Calculated properties

Within SevenNet-0 (machine-learned potential), Mg6GaSn [P4/mmm] is found to have a formation energy of -0.1 eV/atom. Within SevenNet-0 (machine-learned potential), TiVCr2C2 [P4mm] is found to have a shear modulus (Hill average) of 67.79 GPa, a Young's modulus (Hill average) of 189.3 GPa, an elastic constant C11 of 424.2 GPa, an elastic constant C12 of 305.4 GPa, an elastic constant C13 of 224.7 GPa and an elastic constant C33 of 398.6 GPa. trigonal Mg2ZnO3 [P3m1] (under biaxial strain of +0.8% in the (0001) plane) was studied in LDA, where its electron effective mass equals 0.32 m_e. trigonal Cu2BaGeO4 [P-3m1] was studied in HSE03, where its largest spin moment on one atom equals 0.223 μB. spinel ZnGa2O4 [Fd-3m] (+3.6% uniaxial strain along [111]) was studied in LDA, where its energy relative to the unstrained cell equals 11.85 meV/atom and its uniaxial stress, positive in tension equals 10.44 GPa. Within rSCAN, MgO [F-43m] (on the lattice of ZnO) is found to have a calculated band gap of 4.4 eV. Experiment gives unstrained MgO (rock salt, Fm-3m) a band gap of 7.7 eV. Within PBEsol, orthorhombic PbSi3Ge4 [Pmm2] is found to have a density of 5.182 g/cm³, a mean distance to the nearest neighbour of 2.433 Å, a lattice constant a of 4.019 Å, a lattice constant b of 8.081 Å, a lattice constant c of 5.743 Å and a mean distance from the Pb site to its 4 nearest neighbours of 2.664 Å. Ga4InN5 [Immm] was studied in PET-OMat-S (machine-learned potential), where its bulk modulus equals 185 GPa. B11 ZrAg [P4/nmm] was studied in PBEsol, where its volume equals 19 Å³/atom. Experiment gives it a volume of 19.85 Å³/atom (diffraction). A sheet of NbSe2 (+1.2% uniaxial strain in its plane, at right angles to a shortest lattice vector) was studied in GFN1-xTB (tight binding), where its density of states within about 0.2 eV of the Fermi level equals 1.160 states/eV per atom, its energy relative to the unstrained cell equals -20.16 meV/atom and its uniaxial stress, positive in tension equals -1.276 N/m. Within PET-OMAD-S+D3(BJ) (machine-learned potential), PbSi7C8 [Pm] is found to have a bulk modulus of 201 GPa. Within PBE, orthorhombic Pt10AuAlP2 [Pmmm] (under biaxial strain of +2.25% in the (001) plane) is found to have a lattice constant a of 3.999 Å, a lattice constant b of 7.248 Å, a lattice constant c of 7.654 Å, a density of 16.74 g/cm³, a mean distance to the nearest neighbour of 2.515 Å and a shortest distance from Au to its first shell of neighbours of 2.888 Å. 1T-platinum disulfide was studied in rev-vdW-DF2 (remark: without LO-TO splitting), where its highest zone-center phonon equals 326 cm-1. As measured, PtS2 (P-3m1) has a highest zone-centre phonon of 343 cm⁻¹ (film, Raman). Within GFN1-xTB (tight binding), trigonal SnSi2Ge3 [P3m1] (under biaxial strain of +1% in the (0001) plane) is found to have an energy relative to the unstrained cell of 1.885 meV/atom and a mean in-plane stress, positive in tension of 1.257 GPa. trigonal NiCu2Al3 [P-3m1] was studied in EAM (force field), where its elastic constant C11 equals 116.5 GPa, its elastic constant C12 equals 51.84 GPa, its elastic constant C13 equals 31.19 GPa, its elastic constant C33 equals 136.5 GPa and its elastic constant C44 equals 11.98 GPa. Within RPBE+SOC, Ru3Si [Fm-3m] is found to have a calculated band gap of 0.0 eV. KSrCO3F [P-6m2] was studied in PBE, where its electron effective mass equals 0.61 m_e. monoclinic Cd2Zn2Se3Te [Pm] was studied in Stillinger-Weber (force field), where its bulk modulus equals 60 GPa. monoclinic CsMnSn3O8 [Pc] was studied in r2SCAN, where its largest spin moment on one atom equals 3.790 μB. Within MS2, a 2D sheet of boron nitride is found to have a lowest optical phonon at the zone centre (negative if imaginary) of 811.2 cm⁻¹. cubic perovskite CsCdF3 [Pm-3m] (+1% biaxial strain in the (001) plane) was studied in WC, where its calculated smallest direct gap equals 4.183 eV. Within SevenNet-0 (machine-learned potential), cubic Sr2InVO6 [Fm-3m] is found to have a volume of 13 Å³/atom. Within GW (G₀W₀@PBE), ScTaO4 [P21] is found to have a calculated band gap of 4.5 eV. Within SevenNet-0 (machine-learned potential), hexagonal Ti3Pt3GeSi2 [P-6] is found to have a volume of 16 Å³/atom. tetragonal PbSrHf2O6 [P4/mmm] was studied in LDA (remark: doubtful: it includes the strain energy of another functional's geometry), where its formation energy equals -3.4 eV/atom. Within PBE, NbTiO4 [I-4m2] is found to have a density of 4.508 g/cm³, a mean distance to the nearest neighbour of 2.006 Å, a lattice constant a of 3.925 Å, a lattice constant c of 9.791 Å and a mean distance from the Nb site to its 6 nearest neighbours of 2.011 Å. silicon-III was studied in LDA, where its bulk modulus equals 92 GPa. Experimentally, Si (Ia-3) has a bulk modulus of 117 GPa (Si-III (bc8), pressure derivative fixed at 5, compression). Within LDA, cubic MoCo3 [Pm-3m] is found to have a calculated band gap of 0.0 eV. Within r2SCAN, HfZn2Ge [P4/mmm] is found to have an elastic constant C13 of 75.48 GPa, an elastic constant C33 of 161.8 GPa, an elastic constant C44 of 62.11 GPa, a Poisson's ratio (Hill average) of 0.278, a longitudinal speed of sound in a polycrystal of 4.444 km/s and a transverse speed of sound in a polycrystal of 2.463 km/s. Within MACE-MPA-0 (machine-learned potential), tetragonal WRu2Co [P4/mmm] is found to have a shear modulus (Hill average) of 153.2 GPa, a Young's modulus (Hill average) of 394.8 GPa, an elastic constant C11 of 496.3 GPa, an elastic constant C12 of 211.0 GPa, an elastic constant C13 of 250.3 GPa and an elastic constant C33 of 399.0 GPa. Within mBJ, calcite-type gallium borate [R-3c] (under biaxial strain of +3% in the (10-10) plane) is found to have an electron effective mass of 0.54 m_e. monoclinic VPtTe4 [P2/m] (-3% equibiaxial strain in (001), other strain components zero) was studied in PBE, where its density of states within about 0.2 eV of the Fermi level equals 0.502 states/eV per atom, its spin polarisation near the Fermi level equals 38.16 % and its largest spin moment on one atom equals 2.007 μB.